Calculated properties

When TiRu5Si4 in P4/mmm is calculated with r²SCAN+D3(BJ)-ATM, the volume is 12.7 Å³ per atom.
When BaGeSi in P-6m2 is calculated with r²SCAN, the volume is 26.9 Å³ per atom.
We ran r²SCAN-L on MgAgAuY in F-43m and found that its volume is 20.9 Å³ per atom.
When stannite SnHgCu2Te4 ((001)-plane biaxial strain: +0.75%) is calculated with HSE06, the volume is 30.6 Å³ per atom.
When Cu2AgNi in P4mm is calculated with optB86b-vdW, the volume is 12.8 Å³ per atom.
When TlNa2PSe4 in I-42m is calculated with r²SCAN+SOC, the volume is 28.3 Å³ per atom.
We ran PBEsol on CdSnBi2 in I-42d and found that its volume is 37.5 Å³ per atom.
We ran SevenNet-0 (machine-learned potential) on Al7MgBa2 in P-4m2 and found that its volume is 24.6 Å³ per atom.
When Sc5N4 in R-3m is calculated with r²SCAN+D3(BJ), the volume is 12.7 Å³ per atom.
We ran r²SCAN+D3(BJ) on Ga3Hg3TeSe2I3 in P31m and found that its volume is 30.9 Å³ per atom.
When C2ClNO in P-1 (at 1.5 GPa) is calculated with PET-OMAD-S+D3(BJ) (machine-learned potential), the volume is 14.6 Å³ per atom.
When Ti4ZnC2Sb in P-6m2 is calculated with vdW-DF-cx, the volume is 14.1 Å³ per atom.
When Al2Pt2LaSc in P-3m1 is calculated with SevenNet-l3i5 (machine-learned potential), the volume is 20.6 Å³ per atom.
When GaOsNbBe in F-43m is calculated with PET-MAD-S 1.6+D3(BJ) (machine-learned potential), the volume is 13.9 Å³ per atom.
We ran N12 on Fe10SiGe in C2/m and found that its volume is 10.9 Å³ per atom.
Measurements on unstrained NbO (Pm-3m) find a volume of 12.44 Å³/atom (diffraction). When niobium monoxide in Pm-3m ((110)-plane biaxial strain: +2%) is calculated with r²SCAN, the volume is 12.8 Å³ per atom.